{"compound": "ordered Zr0.5Ti0.5N", "space_group": "P4/mmm", "method": "PBEsol", "average volume per atom [A^3/atom]": 10.7}
{"compound": "Zn2SeTe", "space_group": "P-4m2", "method": "PBE", "density ρ [g cm⁻³]": 5.297, "mean NN distance [Å]": 2.550, "a [Å]": 4.220, "c lattice constant [Å]": 5.937, "mean distance between the zinc site and the 4 closest atoms [Å]": 2.581}
{"compound": "Ti3VO8", "space_group": "P-4m2", "system": "+1.6% uniaxial strain along [001]", "method": "LDA+U", "remark": "doubtful", "electronic density of states near the Fermi level (within about 0.4 eV) [states/eV per atom]": 0.218, "spin polarization near EF [%]": 99.91}
{"compound": "Cs2NaCoF6", "space_group": "R-3m", "system": "-0.5% biaxial strain in the (0001) plane", "method": "PBE", "total magnetic moment per atom [μB per atom]": 0.11}
{"compound": "Na2CaH2Cl2", "space_group": "P4/mmm", "method": "r2SCAN+D3(BJ)", "average volume per atom [A^3/atom]": 22.8}
{"compound": "TiTaCo2", "space_group": "P4/mmm", "method": "EAM (force field)", "elastic stiffness c44 [GPa]": 106.9, "ν_VRH": 0.359, "aggregate compressional wave velocity VP [km/s]": 4.472, "transverse sound velocity vt of the polycrystalline aggregate [km/s]": 2.099, "θD from elastic constants [K]": 291.7}
{"compound": "ordered Zr0.75Ti0.25O2", "space_group": "I-42m", "system": "(001) biaxial strain, ε = -0.75%", "method": "MACE-MPA-0 (machine-learned potential)", "E_strain [meV per atom]": 1.854, "⟨σ∥⟩ (tension positive) [GPa]": -3.452}
{"compound": "iron lead tantalum oxide FePb2TaO6", "space_group": "Fm-3m", "system": "using the ScPb2TaO6 cell parameters", "method": "PBE", "theoretical bandgap [eV]": 0.47}
{"compound": "WMoO2S2", "space_group": "P-6m2", "method": "LDA", "ΔEf [eV per atom]": -1.53}
{"compound": "GaB3N3As", "space_group": "Pmm2", "method": "LDA", "remark": "doubtful: the k-mesh, or the interpolation on it, may be too coarse", "electronic density of states near the Fermi level (within about 0.2 eV) [states/eV per atom]": 0.049}
{"compound": "Hf5InN6", "space_group": "C2/m", "method": "PBEsol", "average volume per atom [A^3/atom]": 11.5}
{"compound": "Ag3Au3Sn2", "space_group": "R3m", "method": "PBE", "density ρ [g cm⁻³]": 12.07, "mean NN distance [Å]": 2.911, "a [Å]": 4.815, "c lattice constant [Å]": 23.68, "average first-shell bond length around the Au site [Å]": 3.101}
{"compound": "Ag3Br2I", "space_group": "I4/mmm", "method": "PBEsol", "ΔEf [eV per atom]": -0.35}
{"compound": "Ni-Ag-Cu compound Ni3Ag2Cu7", "space_group": "P-4m2", "method": "PET-OMat-S (machine-learned potential)", "remark": "without LO-TO splitting", "maximum zone-center phonon frequency (no LO-TO splitting) [cm⁻¹]": 246}
{"compound": "Ti-In compound Ti3In", "space_group": "Pm-3m", "method": "PET-OMat-S (machine-learned potential)", "remark": "without LO-TO splitting", "maximum zone-center phonon frequency (no LO-TO splitting) [cm⁻¹]": 236}
{"compound": "Ba2CaHf3O9", "space_group": "Amm2", "method": "MACE-MPA-0 (machine-learned potential)", "lowest optical phonon frequency at Γ (imaginary shown as negative) [cm⁻¹]": -122.0}
{"compound": "Fe-Ru compound FeRu", "space_group": "P4/nmm", "method": "MACE-MPA-0 (machine-learned potential)", "bulk modulus B [GPa]": 215}
{"compound": "Tl2ClI", "space_group": "Amm2", "system": "-4.5% uniaxial strain along [100]", "method": "MACE-MPA-0 (machine-learned potential)", "remark": "without LO-TO splitting", "maximum zone-center phonon frequency (no LO-TO splitting) [cm⁻¹]": 117}
{"compound": "Fe-Co-Ni compound Fe2CoNi2", "space_group": "I4mm", "method": "WC", "remark": "doubtful: it includes the strain energy of another functional's geometry", "ΔEf [eV per atom]": 0.01}
{"compound": "ZrTaW4N6", "space_group": "P3m1", "system": "+0.5% biaxial strain in the (0001) plane", "method": "MACE-MPA-0 (machine-learned potential)", "average volume per atom [A^3/atom]": 10.6}
{"compound": "Mn-Co-Ni compound MnCoNi6", "space_group": "P4/mmm", "system": "(001) biaxial strain, ε = +1.5%", "method": "PBE", "total magnetic moment per atom [μB per atom]": 1.15}
{"compound": "L12 NiAu3", "system": "under uniaxial strain of +3% in the [110] direction, other dimensions fixed", "method": "EAM (force field)", "E_strain [meV per atom]": 9.135, "σ (uniaxial, tension positive) [GPa]": 5.951}
{"compound": "Pd-Sn compound PdSn4", "space_group": "Ccce", "method": "vdW-DF", "remark": "doubtful", "electronic density of states near the Fermi level (within about 0.2 eV) [states/eV per atom]": 0.391}
{"compound": "MgScGaSnN4", "space_group": "Pm", "method": "LDA", "average volume per atom [A^3/atom]": 13.0}
{"compound": "zinc indium selenide ZnIn2Se4", "space_group": "Aem2", "observed": "ZnIn2Se4 (I-4): volume 26.60 Å³/atom (diffraction)", "method": "PBEsol", "average volume per atom [A^3/atom]": 26.5}
{"compound": "Cu2S", "space_group": "Pn-3m", "observed": "Cu2S (phase not stated): formation enthalpy -79.5 kJ/mol, or -0.275 eV/atom", "method": "PBE", "remark": "doubtful: it includes the strain energy of another functional's geometry", "ΔEf [eV per atom]": -0.07}
{"compound": "alpha-NaS", "space_group": "P-62m", "observed": "NaS (R-3m): volume 26.23 Å³/atom (diffraction)", "method": "PET-MAD-S 1.6 (machine-learned potential)", "average volume per atom [A^3/atom]": 22.3}
{"compound": "gamma-Ge3N4", "observed": "Ge3N4 (phase not stated): formation enthalpy -61.9 kJ/mol (298 K)", "method": "PBE", "ΔEf [eV per atom]": 0.08}
{"compound": "Ag2NiSn", "space_group": "F-43m", "method": "MACE-MPA-0 (machine-learned potential)", "remark": "without LO-TO splitting", "maximum zone-center phonon frequency (no LO-TO splitting) [cm⁻¹]": 149}
{"compound": "TaNbCo4", "space_group": "P-6m2", "system": "-1.6% biaxial strain in the (0001) plane", "method": "PET-OMat-S (machine-learned potential)", "E_strain [meV per atom]": 8.823, "⟨σ∥⟩ (tension positive) [GPa]": -7.145}
{"compound": "Zr4CN2", "space_group": "I4/mmm", "system": "+3% [110] uniaxial strain", "method": "PET-OMat-S (machine-learned potential)", "average volume per atom [A^3/atom]": 14.4}
{"compound": "W-Fe-Al compound WFe2Al", "space_group": "I4/mmm", "method": "PET-OMat-S (machine-learned potential)", "remark": "doubtful", "bulk modulus B [GPa]": 225}